DFT results

As measured, unstrained SiO2 (P3221) has a volume of 12.56 Å³/atom (298 K, diffraction). At the Tersoff (force field) level, SiO2 [C2, monoclinic] (+1% biaxial strain parallel to (001)) shows a volume per atom of 18.8 Å³/atom.
According to PBEsol, Pb3ZnS2Se2 [Cm] has a volume per atom of 30.4 Å³/atom.
According to PBE0+D3(BJ), TiHfMgO5 [Amm2, orthorhombic] (-3% biaxial strain parallel to (100)) has a calculated energy band gap of 5.66 eV.
Measurements on Ta2O5 (phase not stated) find a band gap of 4.0 eV. According to GW (G₀W₀@PBE), Ta2O5 [Cmmm] has a calculated energy band gap of 3.41 eV.